Compound	Space group	Case	experimental value	Functional	Remark	Result
Ta2O5	Cmmm	-	Ta2O5 (Amm2): band gap 4.0 eV (powder, diffuse reflectance)	DD-RSH-CAM+SOC	-	calculated minimum direct band gap 5.335 eV
trigonal Sb<sub>3</sub>AlN<sub>3</sub>P	P3m1	in the unit cell of In<sub>3</sub>AlN<sub>3</sub>P	-	GGA-PBEsol	-	near-Fermi-level density of states (DOS, window half-width ≈ 0.2 eV) 0.329 states/eV per atom
hexagonal CdTe	-	+1% uniaxial deformation along [0001]	CdTe (P63mc): band gap 1.47 eV (film, UV-Vis absorption)	HSE	-	calculated minimum direct band gap 1.496 eV; strain energy per atom 0.602 meV atom⁻¹; σ (uniaxial, tension positive) 0.546 GPa
W	Pm-3n	+1.2% biaxial strain in the (110) plane	-	HSE	-	near-Fermi-level density of states (DOS, window half-width ≈ 0.2 eV) 0.261 states/eV per atom; strain energy per atom 7.454 meV atom⁻¹; mean biaxial stress (tension positive) 6.194 GPa
rhombohedral CaMgAsCl	R-3m	pressurized to 1.5 GPa	-	HSE06+D3	-	calculated minimum direct band gap 3.404 eV
rhombohedral In<sub>4</sub>GaAs<sub>2</sub>Sb<sub>3</sub>	R3m	-	-	r²SCAN	without LO-TO splitting	highest optical phonon frequency at Γ 215 cm-1
tetragonal Au<sub>2</sub>InPd<sub>2</sub>Sb	P-4m2	-	-	SOGGA	-	cell volume per atom 20.0 Å³ per atom
Hf4RhZn	P4/mmm	+3% biaxial strain in the (001) plane	-	MACE-MPA-0 (machine-learned potential)	without LO-TO splitting	highest optical phonon frequency at Γ 151 cm-1
tetragonal LiBaSF	P4/nmm	-	-	PET-MAD-S 1.6 (machine-learned potential)	-	bulk modulus 47 GPa
Fe4RuIrAl6	I4/mmm	-	-	SevenNet-l3i5 (machine-learned potential)	doubtful: the cell and its end members may not have kept one structure	energy of mixing ΔE<sub>mix</sub> (reference states: Fe<sub>2</sub>IrAl<sub>3</sub> and Fe<sub>2</sub>RuAl<sub>3</sub>, both in space group P4/mmm) -18.88 meV atom⁻¹
BaSr3SbBr5	Imm2	-0.8% biaxial strain in the (010) plane	-	r²SCAN	-	static ε<sub>r</sub> 8.3
tetragonal Mg<sub>4</sub>HfAg	P4/mmm	-	-	HSE	doubtful: it includes the strain energy of another functional's geometry	formation enthalpy -0.01 eV atom⁻¹
trigonal InGa<sub>5</sub>Sb<sub>6</sub>	P3m1	-	-	HSE12s	-	calculated minimum direct band gap 0.445 eV
trigonal Cu<sub>2</sub>Al<sub>3</sub>	P-3m1	+1% uniaxial deformation along [11-20]	-	r²SCAN	without LO-TO splitting	highest optical phonon frequency at Γ 360 cm-1
rhombohedral Cd<sub>2</sub>AlIn<sub>3</sub>O<sub>8</sub>	R-3m	-	-	r²SCAN	-	average high-frequency dielectric constant 4.184; orientationally averaged refractive index in the long-wavelength limit 2.045
ScPt2Cd	Fmmm	-	-	MACE-MPA-0 (machine-learned potential)	-	highest Gamma-point phonon wavenumber of the calculated cell 244.7 cm-1
orthorhombic NiAg<sub>5</sub>	Cmmm	+1.5% isotropic strain within the (001) plane	-	EAM (force field)	-	strain energy per atom 1.963 meV atom⁻¹; mean biaxial stress (tension positive) 1.230 GPa
monoclinic Sr<sub>2</sub>TlGa<sub>3</sub>P<sub>4</sub>	Cm	-	-	HSE	-	cell volume per atom 23.6 Å³ per atom
cubic YAu<sub>2</sub>Tl	Fm-3m	-	-	r²SCAN	without LO-TO splitting	highest optical phonon frequency at Γ 123 cm-1
orthorhombic Pb<sub>3</sub>CdTe<sub>4</sub>	Pmmm	+2% isotropic strain within the (001) plane	-	HSE	doubtful: the gap is so narrow that the bands may be crossed or inverted	calculated E<sub>gap</sub> 0.13 eV
A15 V<sub>3</sub>Au	-	-	-	PET-OMAD-S (machine-learned potential)	-	isotropic aggregate V<sub>P</sub> 5.250 km s⁻¹; polycrystalline shear wave velocity 2.585 km s⁻¹; elastic Debye temperature θ<sub>D</sub> 359.6 K
tetragonal Rb<sub>2</sub>TeBr<sub>4</sub>I<sub>2</sub>	I4/m	-	-	PET-OMat-S (machine-learned potential)	-	C44 3.71 GPa; isotropic Poisson ratio (VRH) 0.279; isotropic aggregate V<sub>P</sub> 1.706 km s⁻¹; polycrystalline shear wave velocity 0.945 km s⁻¹; elastic Debye temperature θ<sub>D</sub> 90.13 K
cubic LiScPtSi	F-43m	+2% biaxial (001) strain at constant perpendicular cell length	-	WC	-	strain energy per atom 9.678 meV atom⁻¹; mean biaxial stress (tension positive) 5.205 GPa
rhombohedral Pb<sub>3</sub>PtS<sub>7</sub>Te	R3m	-	-	MS-PBEl	-	formation enthalpy -0.08 eV atom⁻¹
hexagonal LaInO<sub>3</sub>	P6<sub>3</sub>/mmc	-	-	HSE	-	lowest zone-center optical phonon frequency (negative if imaginary) 71.80 cm-1
monoclinic Ga<sub>2</sub>ZnSnN<sub>4</sub>	Pm	-	-	GGA-PBEsol	doubtful: the gap is so narrow that the bands may be inverted	conduction-band effective mass 0.07 m_0
tetragonal SrPtSi<sub>3</sub>	I4mm	-	-	PET-OMAD-S (machine-learned potential)	without LO-TO splitting	highest optical phonon frequency at Γ 378 cm-1
alpha-V<sub>2</sub>O<sub>5</sub>	Pmmn	+1.5% isotropic strain within the (100) plane	unstrained V2O5 (Pmmn): static permittivity 14	r²SCAN	-	static ε<sub>r</sub> 16.1
tetragonal Ga<sub>5</sub>N<sub>4</sub>As	I-4m2	-	-	GGA-PBEsol	-	near-Fermi-level density of states (DOS, window half-width ≈ 0.2 eV) 0.092 states/eV per atom; Voigt–Reuss–Hill shear modulus 69.42 GPa; isotropic Young's modulus in the Voigt–Reuss–Hill (VRH) scheme 180.0 GPa; C11 250.8 GPa; C12 84.72 GPa; C13 116.2 GPa
rhombohedral In<sub>4</sub>SiGe<sub>3</sub>O<sub>14</sub>	R-3m	-	-	r²SCAN	-	static ε<sub>r</sub> 21.6
Ge4Si3C	P3m1	-	-	HSE	-	near-Fermi-level density of states (DOS, window half-width ≈ 0.2 eV) 0.043 states/eV per atom
monoclinic Ga<sub>2</sub>AlN<sub>2</sub>As	Cm	-	-	HSE	doubtful	calculated E<sub>gap</sub> 0.33 eV